C on Ga's site next to interstitial N in wurtzite GaN (P63mc) was studied in HSE06, where its M_tot (q = +3) equals 1 μ_B, its M_tot (q = +2) equals 0 μ_B, its M_tot (q = +1) equals 1 μ_B and its M_tot (q = 0) equals 0 μ_B.
S on the Zn site in 4H-zinc sulfide (2b position, fractional coordinates 1/3, 2/3, 0.25) was studied in HSE06, where its emission linewidth at 300 K for hole capture by the -1 charge state equals 0.56 eV.
Within r2SCAN, a (001) slab of AgB4O6F (C2) (F termination above B) is found to have an isotropic surface stress f (tensile positive) of -0.1 N/m.
Substitutional Mg on the In site in Ba3In2O6 (I4/mmm) was studied in r²SCAN with HSE06 band edges (remark: further charges may be stable), where its ZPL (e⁻ capture at q = 0) equals 1.42 eV, its lattice relaxation energy for electron capture by the 0 charge state equals 0.82 eV, its mean energy of the phonons coupled to electron capture by a center of charge 0 equals 47 meV, its lower bound on the HR factor for electron capture at charge 0 equals 17.3, its classical barrier for nonradiative electron capture in the 0 charge state equals 0.11 eV and its free-to-bound emission peak (radiative electron capture, initial q = 0) equals 0.60 eV.
H at an interstitial site in CaMg(AsO4)F (C2/c) was studied in r²SCAN with HSE06 band edges, where its ZPL energy for hole capture by the -1 charge state equals 4.18 eV, its dFC (hole capture, initial charge state -1) equals 1.68 eV, its average phonon energy ⟨ħω⟩ for hole trapping at a defect of charge -1 equals 55 meV, its lower-bound Huang-Rhys factor for capture of a hole by the defect with charge -1 equals 30.7, its classical barrier height Eb for nonradiative h⁺ capture at q = -1 equals 0.92 eV and its peak photon energy emitted if hole capture by the -1 charge state is radiative equals 2.49 eV.
Within r2SCAN, a (100) slab of Sr2Pt2Ge (Fdd2) (a half-occupied layer of Ge termination above Sr) is found to have an E_surf of 0.89 J/m2.
Ag3F5 (C2/m) was studied in r2SCAN, where its net spin moment equals 0.12 μB/atom.
A (001) slab of CoNi5 (C2/m) (Ni termination above Ni and Co) was studied in r2SCAN, where its work function φ equals 4.51 eV.
A defect pair of substitutional Zn on the Sn site and H at an interstitial site in rutile tin dioxide (P42/mnm) was studied in HSE06 (remark: the host may rearrange around Zn_Sn–H_i(+1); the host may rearrange around Zn_Sn(+2)), where its Eb for Fermi level at the valence band maximum (positive = bound) equals 0.35 eV.
Within r2SCAN, the (110) surface of A15 Mo3Pt (Pm-3n) (ending in half a plane of Pt over Mo) is found to have an E_surf of 3.09 J/m2.
Within r2SCAN, a (310) slab of Fe8Pt (I4/mmm) (3 Fe termination above Fe2Pt) is found to have an E_surf of 2.44 J/m2.
Interstitial H in AuAlSe2 (Ibam) (in the growth that favours it most) was studied in r²SCAN+rVV10 with HSE06 band edges (remark: further charges may be stable), where its formation energy (EF = Eg/2) equals 1.74 eV.
Within r2SCAN, Pd migration by the interstitial mechanism in GaP (zinc-blende, charge 0) is found to have a 3D migration barrier of 0.40 eV.
A (101) slab of theta-CuGa2 (P4/mmm) (Ga termination above Cu) was studied in r2SCAN, where its E_surf equals 0.81 J/m2.
Within DD-RSH-CAM, N vacancy in α-TiNBr (Pmmn) (remark: further charges may be stable) is found to have a (3+/2+) defect level above the top of the valence band of 1.41 eV, a (3+/2+) defect level below the bottom of the conduction band of 0.77 eV, a (2+/+) defect level above the top of the valence band of 1.55 eV, a (2+/+) defect level below the bottom of the conduction band of 0.64 eV, a (+/0) defect level above the top of the valence band of 2.18 eV and a (+/0) defect level below the bottom of the conduction band of 0.01 eV.
Within r²SCAN+rVV10, MnSbSe4 (P2/m) is found to have a density of states at the Fermi level with spin-orbit coupling of 0.36 per eV per atom.
Within HSE06, a defect pair of substitutional Mg on the Al site and substitutional N on the O site in theta-alumina is found to have a M_tot (q = +2) of 0 μ_B, a M_tot (q = +1) of 1 μ_B, a M_tot (q = 0) of 0 μ_B, a M_tot (q = -1) of 1 μ_B and a M_tot (q = -2) of 0 μ_B.
Interstitial Sc in Sc11Nb3O24 (P1) was studied in r²SCAN with HSE06 band edges (remark: further charges may be stable), where its emission linewidth at 300 K for hole capture by the +2 charge state equals 0.61 eV.
A vacant Te site in ordered Mg0.5Cd0.5Te (P-4m2) was studied in r²SCAN+rVV10 with HSE06 band edges (remark: further charges may be stable), where its ZPL energy for hole capture by the +1 charge state equals 1.51 eV, its dFC (hole capture, initial charge state +1) equals 1.10 eV, its average phonon energy ⟨ħω⟩ for hole trapping at a defect of charge +1 equals 10 meV, its lower-bound Huang-Rhys factor for capture of a hole by the defect with charge +1 equals 111.9 and its classical barrier height Eb for nonradiative h⁺ capture at q = +1 equals 0.04 eV.
Within HSE06, a defect pair of substitutional W on the Hf site and a vacant O site in monoclinic hafnium oxide (P21/c) (remark: shallow levels aren't counted) is found to have a highest charge state in which the defect is stable of 4 e.
Interstitial In in praseodymium indate perovskite (under the most favorable growth conditions for the defect) was studied in r²SCAN with HSE06 band edges (remark: further charges may be stable), where its formation energy (EF = Eg/2) equals 3.38 eV.
sarcopside-type Ni3(PO4)2 (P21/c) was studied in r²SCAN+U, where its calculated smallest direct gap equals 4.06 eV. In the lab, Ni3(PO4)2 (P21/c) shows a band gap of 4.74 eV (powder, diffuse reflectance).
A (10-11) slab of Ti3Ni4Zn (R-3m) (a half-occupied layer of Zn termination above Ni) was studied in r2SCAN, where its outward relaxation of surface Zn atoms relative to the slab center equals -0.22 angstrom.
A (112) slab of scandium arsenate (Cmcm) (O termination above O, from the bulk band edges) was studied in r2SCAN, where its E_vac − E_CBM equals 4.10 eV.